compound & space group & system & functional & remark & result & lab value \\
\hline
Ce$_{2}$CN$_{2}$O$_{2}$ & No. 164 & in the unit cell of Sm$_{2}$CN$_{2}$O$_{2}$ & GGA-PBEsol & - & density of states within about 0.2 eV of the Fermi level 1.719 states/eV per atom; spin polarisation near the Fermi level 92.80 %; largest spin moment on one atom 0.877 μB & - \\
MgLuPd$_{4}$In$_{2}$ & No. 166 & +1.5% uniaxial deformation along [0001], cell otherwise fixed & r2SCAN meta-GGA & - & density of states within about 0.2 eV of the Fermi level 0.358 states/eV per atom; energy relative to the unstrained cell 2.248 meV/atom; uniaxial stress, positive in tension 2.768 GPa & - \\
MoPtGa & No. 65 & in the unit cell of MoPtAl & HSE06 hybrid DFT & - & density of states within about 0.2 eV of the Fermi level 0.259 states/eV per atom & - \\
CaCrRh$_{2}$ & No. 123 & under 3 GPa & r2SCAN meta-GGA & - & density of states within about 0.2 eV of the Fermi level 0.655 states/eV per atom; mean Fermi velocity 4.125 10⁵ m/s; spin polarisation near the Fermi level 32.17 %; largest spin moment on one atom 2.678 μB; orbital moment of the most magnetic element 0.012 μB & - \\
hcp aluminium & No. 194 & +1.6% [0001] uniaxial strain & r2SCAN meta-GGA & - & density of states within about 0.2 eV of the Fermi level 0.389 states/eV per atom; mean Fermi velocity 15.19 10⁵ m/s & - \\
TiW$_{2}$NiSi$_{4}$ & No. 6 & +2.4% [010] uniaxial strain & DFT-LDA & - & density of states within about 0.2 eV of the Fermi level 0.666 states/eV per atom & - \\
Cu$_{5}$AuSn$_{2}$ & No. 38 & ε$_{biax}$ = -2.25% in the (001) plane, all other strains zero & GGA-PBEsol & - & density of states within about 0.2 eV of the Fermi level 0.247 states/eV per atom; energy relative to the unstrained cell 15.22 meV/atom; mean in-plane stress, positive in tension -7.525 GPa & - \\
Cu2DySi2 & I4/mmm & under uniaxial strain of -1% in the [001] direction & MS-B86bl & doubtful: the cells may be in different spin or electronic states, so their differences needn't come from the stated change & density of states within about 0.2 eV of the Fermi level 1.325 states/eV per atom; spin polarisation near the Fermi level -80.55 %; largest spin moment on one atom 4.552 μB & unstrained Cu2DySi2 (I4/mmm): ordered moment = 8.2 μB (for Dy, neutron powder diffraction) \\
cubic perovskite cadmium metatitanate & - & - & DFT-LDA & - & density of states within about 0.2 eV of the Fermi level 0.135 states/eV per atom & - \\
Ca$_{6}$Cd$_{2}$N & No. 225 & ε$_{biax}$ = +1% in the (111) plane, all other strains zero & GGA-PBEsol & - & density of states within about 0.2 eV of the Fermi level 0.837 states/eV per atom; energy relative to the unstrained cell 1.349 meV/atom; mean in-plane stress, positive in tension 0.777 GPa & - \\
cobalt digermanide (CoGe$_{2}$) & No. 140 & - & GGA-PBEsol & - & density of states within about 0.2 eV of the Fermi level 0.423 states/eV per atom; shear modulus (Hill average) 78.97 GPa; Young's modulus (Hill average) 202.5 GPa; elastic constant C11 311.1 GPa; elastic constant C12 75.08 GPa; elastic constant C13 84.35 GPa & - \\
LaGa$_{2}$ & No. 191 & ε$_{biax}$ = -3.6% in the (11$\bar{2}$0) plane, all other strains zero & GGA-PBEsol & - & density of states within about 0.2 eV of the Fermi level 0.637 states/eV per atom; mean Fermi velocity 4.253 10⁵ m/s; energy relative to the unstrained cell 36.42 meV/atom; mean in-plane stress, positive in tension -7.419 GPa & - \\
Fe$_{6}$GaGe & No. 123 & ε$_{biax}$ = +3% in the (001) plane, all other strains zero & GGA-PBEsol & - & density of states within about 0.2 eV of the Fermi level 0.521 states/eV per atom; spin polarisation near the Fermi level -61.54 %; largest spin moment on one atom 2.372 μB; magnetocrystalline anisotropy (positive for an easy axis) -0.007 meV/atom; magnetocrystalline anisotropy per volume (positive for an easy axis) -0.089 MJ/m³; orbital moment of the most magnetic element 0.061 μB & - \\
TaPt$_{3}$ & No. 221 & (110) plane strained biaxially by -1% & TM & - & density of states within about 0.2 eV of the Fermi level 1.224 states/eV per atom; mean Fermi velocity 2.563 10⁵ m/s; energy relative to the unstrained cell 3.207 meV/atom; mean in-plane stress, positive in tension -3.333 GPa & - \\
TiCoGe & No. 189 & under 10 GPa & MS2 & - & density of states within about 0.2 eV of the Fermi level 0.553 states/eV per atom; spin polarisation near the Fermi level 8.50 %; largest spin moment on one atom 0.732 μB & - \\
Hf$_{5}$Pb & No. 65 & in the unit cell of Nb$_{5}$Pb & TM & - & density of states within about 0.2 eV of the Fermi level 1.235 states/eV per atom & - \\
B2 CoGa & Pm-3m & +0.75% biaxial strain in the (111) plane & r2SCAN+rVV10 & - & density of states within about 0.2 eV of the Fermi level 0.622 states/eV per atom; mean Fermi velocity 2.626 10⁵ m/s; energy relative to the unstrained cell 1.665 meV/atom; mean in-plane stress, positive in tension 3.045 GPa & - \\
A15 Nb3Si & Pm-3n & -1.2% biaxial strain in the (111) plane & vdW-DF2 & - & density of states within about 0.2 eV of the Fermi level 1.329 states/eV per atom & - \\
TiCr2 & Fd-3m & at 4 GPa & r2SCAN+rVV10 & - & density of states within about 0.2 eV of the Fermi level 0.492 states/eV per atom & - \\
tungsten monoboride (WB) & No. 141 & in the unit cell of MnB & AM05 & - & density of states within about 0.2 eV of the Fermi level 0.230 states/eV per atom & - \\
MgAuP & No. 194 & - & HSE06 hybrid DFT & - & density of states within about 0.2 eV of the Fermi level 0.077 states/eV per atom & - \\
CoPtAuAgSn$_{4}$ & No. 8 & - & HSE06 hybrid DFT & - & density of states within about 0.2 eV of the Fermi level 0.369 states/eV per atom & - \\
Sn$_{2}$ZrS$_{4}$Te$_{2}$ & No. 164 & under 8 GPa & SCAN & - & density of states within about 0.2 eV of the Fermi level 0.307 states/eV per atom & - \\
NbIr$_{2}$ & No. 12 & - & HISS & - & density of states within about 0.2 eV of the Fermi level 0.608 states/eV per atom & - \\
Ni4GeSi & P4/mmm & - & MS-B86bl & - & density of states within about 0.2 eV of the Fermi level 0.357 states/eV per atom & - \\
PtAgRu$_{6}$ & No. 123 & in the unit cell of PtAgCu$_{6}$ & r2SCAN+SOC & - & density of states within about 0.2 eV of the Fermi level 1.059 states/eV per atom & - \\
Sc2FeGa4Sn2 & I4/mmm & - & HSE06 hybrid DFT & - & density of states within about 0.2 eV of the Fermi level 0.197 states/eV per atom & - \\
HfTi3Si2Ge2 & Pm & - & WC & - & density of states within about 0.2 eV of the Fermi level 0.313 states/eV per atom & - \\
NiAg$_{3}$ & No. 129 & in the unit cell of NiPt$_{3}$ & GGA-PBEsol & - & density of states within about 0.2 eV of the Fermi level 0.615 states/eV per atom; spin polarisation near the Fermi level -44.43 %; largest spin moment on one atom 0.405 μB; orbital moment of the most magnetic element 0.038 μB & - \\
In$_{2}$Te & No. 42 & [100]–[010] shear strain: +1.8% & MS-PBEl & - & density of states within about 0.2 eV of the Fermi level 0.313 states/eV per atom; mean Fermi velocity 7.027 10⁵ m/s & - \\
CaAgAs & No. 187 & - & r2SCAN meta-GGA & - & density of states within about 0.2 eV of the Fermi level 0.098 states/eV per atom & - \\
cubic trivanadium silicide & - & -0.75% [111] uniaxial strain & r2SCAN meta-GGA & - & density of states within about 0.2 eV of the Fermi level 1.429 states/eV per atom; energy relative to the unstrained cell 0.205 meV/atom; uniaxial stress, positive in tension -1.307 GPa & - \\